Simulation summary

At the r²SCAN shifted to the HSE06 gap level, Sr2Ca3P4 (P21/c) shows a long-wavelength refractive index of 2.76, an ion-clamped dielectric constant of 7.60, a 589 nm refractive index of 3.14, a long-wavelength birefringence of 0.064, a birefringence (λ = 589 nm) of 0.093 and a direct absorption onset at α = 1 μm⁻¹ of 1.77 eV. According to r²SCAN+U shifted to the HSE06 gap, KNiRhF6 (Imma) has a long-wavelength refractive index of 1.58, an ion-clamped dielectric constant of 2.50, a 589 nm refractive index of 1.61, a long-wavelength birefringence of 0.045, a birefringence (λ = 589 nm) of 0.064 and a νd of 29. At the r²SCAN+rVV10 shifted to the HSE06 gap level, GaAlSe3 (Cc) shows a long-wavelength refractive index of 2.51, an ion-clamped dielectric constant of 6.32, a 589 nm refractive index of 2.70, a long-wavelength birefringence of 0.026, a birefringence (λ = 589 nm) of 0.071 and a direct absorption onset at α = 1 μm⁻¹ of 2.67 eV. At the r²SCAN+rVV10 shifted to the HSE06 gap level, C2H6N2O2 (P2_1/c) shows a long-wavelength refractive index of 1.59, an ion-clamped dielectric constant of 2.52, a 589 nm refractive index of 1.60, a long-wavelength birefringence of 0.194, a birefringence (λ = 589 nm) of 0.204 and a νd of 54. According to r²SCAN+rVV10 shifted to the HSE06 gap, Ba6Sb2PN (P2_1/c) has a long-wavelength refractive index of 2.76, an ion-clamped dielectric constant of 7.64, a 589 nm refractive index of 3.49, a long-wavelength birefringence of 0.072, a birefringence (λ = 589 nm) of 0.196 and a direct absorption onset at α = 1 μm⁻¹ of 1.80 eV. At the r²SCAN shifted to the HSE06 gap level, Rb3CaMg2F9 (P-3m1) shows a long-wavelength refractive index of 1.45, an ion-clamped dielectric constant of 2.10, a 589 nm refractive index of 1.46, a long-wavelength birefringence of 0.001, a birefringence (λ = 589 nm) of 0.001 and a νd of 110. At the r²SCAN+rVV10 shifted to the HSE06 gap level, CuSnH2F8 (P-1) shows a long-wavelength refractive index of 1.44, an ion-clamped dielectric constant of 2.07, a 589 nm refractive index of 1.45, a long-wavelength birefringence of 0.085, a birefringence (λ = 589 nm) of 0.088 and a νd of 96. According to r²SCAN+U shifted to the HSE06 gap, CrTiF6 (P-1) has a long-wavelength refractive index of 1.62, an ion-clamped dielectric constant of 2.63, a 589 nm refractive index of 1.68, a long-wavelength birefringence of 0.093, a birefringence (λ = 589 nm) of 0.168 and a direct absorption onset at α = 1 μm⁻¹ of 2.79 eV. At the r²SCAN shifted to the HSE06 gap level, SrSnN2 (I-42d) shows a long-wavelength refractive index of 2.35, an ion-clamped dielectric constant of 5.54, a 589 nm refractive index of 2.54, a long-wavelength birefringence of 0.098, a birefringence (λ = 589 nm) of 0.028 and a direct absorption onset at α = 1 μm⁻¹ of 2.23 eV. At the r²SCAN+rVV10 shifted to the HSE06 gap level, alpha-SnS (Pnma) shows a long-wavelength refractive index of 3.49, an ion-clamped dielectric constant of 12.2, a 589 nm refractive index of 4.52, a long-wavelength birefringence of 0.199, a birefringence (λ = 589 nm) of 0.847 and a direct absorption onset at α = 1 μm⁻¹ of 1.56 eV. As measured, SnS (Pnma) has an electronic permittivity of 19 (single crystal, along b, 300 K, oscillator fit to polarised far-infrared reflectivity). As measured, SnS (Pnma) has a refractive index of 3.6 (single crystal, doped, infrared reflectivity). At the r²SCAN shifted to the HSE06 gap with spin–orbit coupling level, Tl(H2)(SH) (Pmc2_1) shows a long-wavelength refractive index of 2.14, an ion-clamped dielectric constant of 4.58, a 589 nm refractive index of 2.33, a long-wavelength birefringence of 0.222, a birefringence (λ = 589 nm) of 0.324 and a direct absorption onset at α = 1 μm⁻¹ of 2.71 eV. At the r²SCAN+rVV10 shifted to the HSE06 gap level, KAg3TiS4 (P-43m) shows a long-wavelength refractive index of 2.26, an ion-clamped dielectric constant of 5.10, a 589 nm refractive index of 2.41, a direct absorption onset at α = 1 μm⁻¹ of 3.05 eV, a calculated energy difference ΔE (absorption onset minus band gap) of 0.56 eV and a direct absorption onset at α = 10 μm⁻¹ of 3.35 eV. According to r²SCAN+rVV10 shifted to the HSE06 gap, Ba3Sn4P6 (P2_1/m) has a long-wavelength refractive index of 3.10, an ion-clamped dielectric constant of 9.58, a 589 nm refractive index of 3.81, a long-wavelength birefringence of 0.185, a birefringence (λ = 589 nm) of 0.257 and a direct absorption onset at α = 1 μm⁻¹ of 1.94 eV. At the r²SCAN+rVV10 shifted to the HSE06 gap level, Cs3RbAg2As2 (Pm) shows a long-wavelength refractive index of 2.58, an ion-clamped dielectric constant of 6.65, a 589 nm refractive index of 3.21, a long-wavelength birefringence of 0.337, a birefringence (λ = 589 nm) of 0.855 and a direct absorption onset at α = 1 μm⁻¹ of 1.87 eV. According to r²SCAN+U shifted to the HSE06 gap, La3VO6 (Cmc21) has a long-wavelength refractive index of 2.00, an ion-clamped dielectric constant of 3.99, a 589 nm refractive index of 2.05, a long-wavelength birefringence of 0.033, a birefringence (λ = 589 nm) of 0.040 and a direct absorption onset at α = 1 μm⁻¹ of 2.85 eV. At the r²SCAN shifted to the HSE06 gap level, cesium trivanadate (P2_1/m) shows a long-wavelength refractive index of 2.11, an ion-clamped dielectric constant of 4.45, a 589 nm refractive index of 2.20, a long-wavelength birefringence of 0.146, a birefringence (λ = 589 nm) of 0.197 and a νd of 15.